{"formula": "TiNb3Al2C2", "sg": "P-3m1", "case": "+2% biaxial strain in the (0001) plane", "xc": "PBE", "cell length a [angstrom]": 3.156, "c-axis lattice parameter [angstrom]": 27.44, "mass per unit volume [g/cm³]": 5.674, "nearest-neighbor distance averaged over all atoms [angstrom]": 2.352, "shortest Ti–X distance (X in the first shell) [angstrom]": 2.140, "longest Ti bond length in the first coordination shell [angstrom]": 2.140}
{"formula": "CaGe2O5", "sg": "P-1", "case": "+1.5% uniaxial strain along [010]", "observed": "CaGe2O5 (P-1): c = 6.862 Å (powder X-ray diffraction, on the paper's own axes); unstrained CaGe2O5 (phase not stated): density = 4.86 g/cm³", "xc": "PBE", "cell length a [angstrom]": 5.478, "lattice parameter b [angstrom]": 5.678, "c-axis lattice parameter [angstrom]": 6.971, "mass per unit volume [g/cm³]": 4.636, "nearest-neighbor distance averaged over all atoms [angstrom]": 1.863, "shortest O–X distance (X in the first shell) [angstrom]": 1.775}
{"formula": "AlBSb2", "sg": "R3m", "case": "+2.25% biaxial strain in the (0001) plane", "xc": "r2SCAN", "cell length a [angstrom]": 4.125, "c-axis lattice parameter [angstrom]": 20.12, "mass per unit volume [g/cm³]": 4.726, "nearest-neighbor distance averaged over all atoms [angstrom]": 2.418, "shortest B–X distance (X in the first shell) [angstrom]": 2.296, "longest B bond length in the first coordination shell [angstrom]": 2.483}
{"formula": "Y3ScCu4", "sg": "Im-3m", "xc": "PBE", "cell length a [angstrom]": 6.861, "mass per unit volume [g/cm³]": 5.820, "nearest-neighbor distance averaged over all atoms [angstrom]": 2.971}
{"formula": "BiTaTe4", "sg": "P-6m2", "xc": "PBE+D3(BJ)", "cell length a [angstrom]": 3.676, "c-axis lattice parameter [angstrom]": 14.41, "mass per unit volume [g/cm³]": 8.867, "nearest-neighbor distance averaged over all atoms [angstrom]": 2.965}
{"formula": "LiAgB2C2", "sg": "P-3m1", "xc": "PBE", "cell length a [angstrom]": 2.783, "c-axis lattice parameter [angstrom]": 7.933, "mass per unit volume [g/cm³]": 5.007, "nearest-neighbor distance averaged over all atoms [angstrom]": 1.918}
{"formula": "TiSi2TaC4", "sg": "P3m1", "case": "-1.6% biaxial strain in the (11-20) plane", "xc": "PBE", "cell length a [angstrom]": 3.180, "c-axis lattice parameter [angstrom]": 10.74, "mass per unit volume [g/cm³]": 5.801, "nearest-neighbor distance averaged over all atoms [angstrom]": 1.932, "shortest Ti–X distance (X in the first shell) [angstrom]": 1.981, "longest Ti bond length in the first coordination shell [angstrom]": 2.089}
{"formula": "ordered In0.25Ga0.5Al0.25Sb0.5As0.5", "sg": "Cm", "case": "at 0.5 GPa", "xc": "PBE", "cell length a [angstrom]": 14.25, "lattice parameter b [angstrom]": 4.299, "c-axis lattice parameter [angstrom]": 7.426, "mass per unit volume [g/cm³]": 5.000, "nearest-neighbor distance averaged over all atoms [angstrom]": 2.558, "shortest Sb–X distance (X in the first shell) [angstrom]": 2.652}
{"formula": "ZnS", "sg": "P3m1", "observed": "ZnS (phase not stated): density = 4.08 g/cm³ (CVD)", "xc": "r2SCAN", "cell length a [angstrom]": 3.809, "c-axis lattice parameter [angstrom]": 31.12, "mass per unit volume [g/cm³]": 4.138, "nearest-neighbor distance averaged over all atoms [angstrom]": 2.333, "shortest S–X distance (X in the first shell) [angstrom]": 2.332, "longest S bond length in the first coordination shell [angstrom]": 2.338}
{"formula": "Hg2MgSTe2", "sg": "Imm2", "xc": "PBEsol", "cell length a [angstrom]": 4.466, "lattice parameter b [angstrom]": 4.476, "c-axis lattice parameter [angstrom]": 18.30, "mass per unit volume [g/cm³]": 6.471, "nearest-neighbor distance averaged over all atoms [angstrom]": 2.659, "shortest Hg–X distance (X in the first shell) [angstrom]": 2.622}
{"formula": "Au4SnSb", "sg": "R3", "case": "at 2 GPa", "xc": "r2SCAN", "cell length a [angstrom]": 5.529, "c-axis lattice parameter [angstrom]": 13.88, "mass per unit volume [g/cm³]": 13.94, "nearest-neighbor distance averaged over all atoms [angstrom]": 2.851, "shortest Sb–X distance (X in the first shell) [angstrom]": 2.843, "longest Sb bond length in the first coordination shell [angstrom]": 3.602}
{"formula": "KBiHf2O6", "sg": "Pmm2", "case": "at 5 GPa", "xc": "PBEsol", "cell length a [angstrom]": 4.037, "lattice parameter b [angstrom]": 8.209, "c-axis lattice parameter [angstrom]": 4.116, "mass per unit volume [g/cm³]": 8.534, "nearest-neighbor distance averaged over all atoms [angstrom]": 2.127, "shortest K–X distance (X in the first shell) [angstrom]": 2.820}
{"formula": "ordered BaZr0.5Ti0.5O3", "sg": "Pmm2", "case": "+1% biaxial strain in the (010) plane", "xc": "PBE", "cell length a [angstrom]": 4.180, "lattice parameter b [angstrom]": 8.128, "c-axis lattice parameter [angstrom]": 4.257, "mass per unit volume [g/cm³]": 5.852, "nearest-neighbor distance averaged over all atoms [angstrom]": 2.156, "shortest Ti–X distance (X in the first shell) [angstrom]": 1.810}
{"formula": "HfTa3Si4", "sg": "Pmm2", "xc": "PBE", "cell length a [angstrom]": 3.353, "lattice parameter b [angstrom]": 8.006, "c-axis lattice parameter [angstrom]": 4.920, "mass per unit volume [g/cm³]": 10.48, "nearest-neighbor distance averaged over all atoms [angstrom]": 2.671}
{"formula": "PbSrTi2O6", "sg": "P4mm", "case": "+1.5% uniaxial strain along [110]", "xc": "PBEsol", "cell length a [angstrom]": 3.922, "c-axis lattice parameter [angstrom]": 7.851, "mass per unit volume [g/cm³]": 6.689, "nearest-neighbor distance averaged over all atoms [angstrom]": 2.066, "shortest O–X distance (X in the first shell) [angstrom]": 1.847, "longest O bond length in the first coordination shell [angstrom]": 2.072}
{"formula": "A15 Nb3Os", "observed": "a = 5.121 Å (diffraction), density = 11.59 g/cm³", "xc": "PBE", "cell length a [angstrom]": 5.157, "mass per unit volume [g/cm³]": 11.35, "nearest-neighbor distance averaged over all atoms [angstrom]": 2.655, "shortest Os–X distance (X in the first shell) [angstrom]": 2.883, "longest Os bond length in the first coordination shell [angstrom]": 2.883}